Computed values

[optPBE-vdW] SiSbTe3 (space group R-3, No. 148): theoretical min. direct gap = 0.520 eV [measured: band gap 0.6 eV (powder, optical absorption edge)]
[r2SCAN meta-GGA] Zr8N2O3 (space group C2/m, No. 12), Hf at the Zr position (Hf_Zr) (next to 1 N and 3 O), 1 in every 16 substituted: lattice constant a = 10.50 Å, b-axis lattice constant = 6.486 Å, cell parameter along the c axis = 5.656 Å, average of the 4 shortest interatomic distances from the doping site = 2.272 Å, volume change per atom = -0.224 %
[PET-OMat-S (machine-learned potential)] Ti9Fe2Au16 (space group Imm2), middle pair: binding energy Eb of the defect pair (negative for attraction) = 0.130 eV
[DFT (PBEsol)] MnCoGe (space group Pnma), (001) surface, 3.5 Å film: magnetic moment = 1.5 μ_B/atom
[HSE06 hybrid DFT] BaZrIr (space group P4/nmm, No. 129), (100) surface plane, 9.3 Å thick: electronic density of states near the Fermi level (within about 0.2 eV) = 0.821 states/eV per atom
[PET-OMat-S (machine-learned potential)] SrFe2NAs (space group Cmcm, No. 63): formation energy per atom = -0.5 eV per atom
[AM05] YAlSn2 (space group P4/mmm, No. 123), neutral Sn vacancy (V_Sn), 32-atom supercell, elemental reference states (remark: doubtful: it includes the strain energy of another functional's geometry): defect formation energy = 1.1 eV
[HSE06 hybrid DFT] Ti5Nb (space group Amm2), (010) surface, 8.2 Å film (remark: doubtful: it includes the strain energy of another functional's geometry): specific surface energy = 2.0 J m⁻²
[PET-MAD-S 1.6 (machine-learned potential)] NbZrTi2As2 (space group Cmcm, No. 63): formation energy per atom = -0.9 eV per atom
[TASK] hafnium germanate (space group P4/nbm, No. 125), (100) surface plane, 10.2 Å thick: ionisation energy = 7.8 eV
[PET-OMAD-S (machine-learned potential)] HfRhAl (space group Pnma, No. 62), (100) surface plane, 12.6 Å thick: specific surface energy = 1.9 J m⁻²
[HSE06 hybrid DFT] GeAs2Te4 (space group R-3m, No. 166), P at the Ge position (P_Ge), 1 in every 4 substituted: theoretical largest Eg near the Fermi energy = 0.277 eV, theoretical energy separation between the highest filled and lowest empty states = 0.000 eV
[MACE-MPA-0 (machine-learned potential)] Zr3W3C5 (space group Cm, No. 8): Hill shear modulus = 138.4 GPa, E_VRH = 349.6 GPa, ν_VRH = 0.263
[SCAN] V2WB6 (space group P6/mmm, No. 191): electronic density of states near the Fermi level (within about 0.4 eV) = 0.405 states/eV per atom
[DFT (PBEsol)] CePdP (space group P63/mmc, No. 194), B at the P position (B_P), 1 in every 8 substituted: electronic density of states near the Fermi level (within about 0.4 eV) = 2.648 states/eV per atom, total magnetization of the cell = 5.915 Bohr magnetons, highest spin moment of any atom = 0.674 Bohr magnetons
[HSE06 hybrid DFT] Ti4AgIn3 (space group Fmmm, No. 69), Al at the In position (Al_In) (next to 4 Ag and 8 Ti), 1 in every 12 substituted (remark: doubtful: it includes the strain energy of another functional's geometry): substitution energy = -0.2 eV